First-principles data

Formula & Symmetry & Case & Functional & Calculated energy gap [eV] & experiment \\
\hline
tetragonal ordered Hf₀.₂₅Zr₀.₇₅S₂ & I4̄2m, No. 121 & at a pressure of 0.5 GPa & r²SCAN & 1.27 & - \\
monoclinic Ge₂Sb₂Te₅ & Cm, No. 8 & - & rSCAN & 0.00 & Ge2Sb2Te5 (hexagonal): optical gap = 0.5 eV (indirect, r = 2, approximate, Tauc plot) \\
alpha-Si₃N₄ & P31c, No. 159 & +1% biaxial strain parallel to (112̄0) & GGA-PBEsol & 4.58 & unstrained Si3N4 (P31c): optical gap = 5.6 eV (powder, diffuse reflectance edge) \\
monoclinic ordered Ge₀.₅Si₂.₅N₄ & Pm, No. 6 & +0.75% biaxial strain parallel to (001) & HSE06@PBE & 5.32 & - \\
orthorhombic ZrAlB₄ & Pmmm, No. 47 & - & r²SCAN & 0.00 & - \\
tetragonal RhPd & P4/mmm, No. 123 & - & LDA & 0.00 & - \\
trigonal Mo₃ReS₄Se₄ & P3m1, No. 156 & +2% biaxial strain parallel to (0001) & LDA & 0.00 & - \\
berlinite (AlPO₄) & - & uniaxially strained by -4.5% along [112̄0] & HSE06@PBE & 7.69 & unstrained AlPO4 (phase not stated): optical gap = 8.1 eV \\
tetragonal SrAl₂TiO₆ & P4/mmm, No. 123 & - & GGA-PBEsol & 0.40 & - \\
orthorhombic Mg₃Hf₂O₇ & Cmc2₁, No. 36 & under biaxial strain of +4.5% in the (001) plane, other dimensions fixed & PBE0@PBE & 5.98 & - \\
ZrSnS₂Se₂ & - & 2D sheet, uniaxially strained by +2% along a shortest lattice vector & GGA-PBE & 0.00 & - \\
L12 Pt₃Mn & Pm3̄m, No. 221 & magnetic ordering: ferromagnetic & GGA-PBE & 0.00 & - \\
orthorhombic TiGeO₄ & Cmmm, No. 65 & at a pressure of 2.5 GPa & GW (G0W0 from PBEsol) & 3.00 & - \\
wurtzite CdSe & - & - & GGA-PBE & 0.53 & band gap = 1.74 eV (hexagonal) \\
hexagonal HfMn₆Sn₆ & P6/mmm, No. 191 & - & LDA & 0.00 & - \\
CoI2 & P-3m1 & at 1 GPa & rev-vdW-DF2 & 0.00 & - \\
ScYO3 & R3c & - & HSE03 & 6.00 & ScYO3 (phase not stated): band gap = 5.8 eV (film, co-sputtered on Ge) \\
rhombohedral YGaAl₂O₆ & R32, No. 155 & - & HSE06@PBE & 4.20 & - \\
orthorhombic PtCu₂Al₃ & Fmm2, No. 42 & at a pressure of 4.5 GPa & MS2 & 0.00 & - \\
wurtzite InP & P63mc & -0.8% uniaxial strain along [1-100] & AM05 & 0.69 & InP (P63mc): band gap = 1.42 eV (nanostructure, 300 K, photoluminescence) \\
Nb2TaGeO8 & Pmm2 & at 4 GPa & GGA-PBEsol & 0.00 & - \\
orthorhombic GaB₇N₄P₄ & Pmm2, No. 25 & - & LDA & 0.00 & - \\
Ba2SnTiO6 & P4mm & - & GW (G0W0 from PBE) & 3.79 & - \\
monoclinic Sr₂GaTaO₆ & C2/m, No. 12 & - & HSE06@PBE & 5.91 & - \\
triclinic NaMnO₂ & P1̄, No. 2 & - & GGA-PBEsol & 1.30 & - \\
rhombohedral Sb & R3̄m, No. 166 & +0.75% biaxial strain parallel to (0001) & LDA & 0.00 & unstrained Sb (amorphous): band gap = 0.1 eV \\
orthorhombic Ag₂Cu₃NiSn₂ & Amm2, No. 38 & -2% biaxial strain parallel to (001) & LAK & 0.00 & - \\
hexagonal LiI & P6₃mc, No. 186 & - & GGA-PBE & 4.47 & LiI (P63mc): optical gap = 6.12 eV (film, exciton spectrum) \\
TaNbSe2S2I4 & - & sheet, +3% uniaxial strain in its plane, at right angles to a shortest lattice vector & LDA & 1.34 & - \\
orthorhombic Pb₂ZrTiO₆ & Pmm2, No. 25 & - & r²SCAN & 2.71 & - \\
rhombohedral Ni₃ISn₂N & R3m, No. 160 & uniaxially strained by -1.5% along [11̄00] & vdW-DF-cx & 0.00 & - \\
orthorhombic W₂MoO₉ & Cmmm, No. 65 & - & GGA-PBEsol & 0.20 & - \\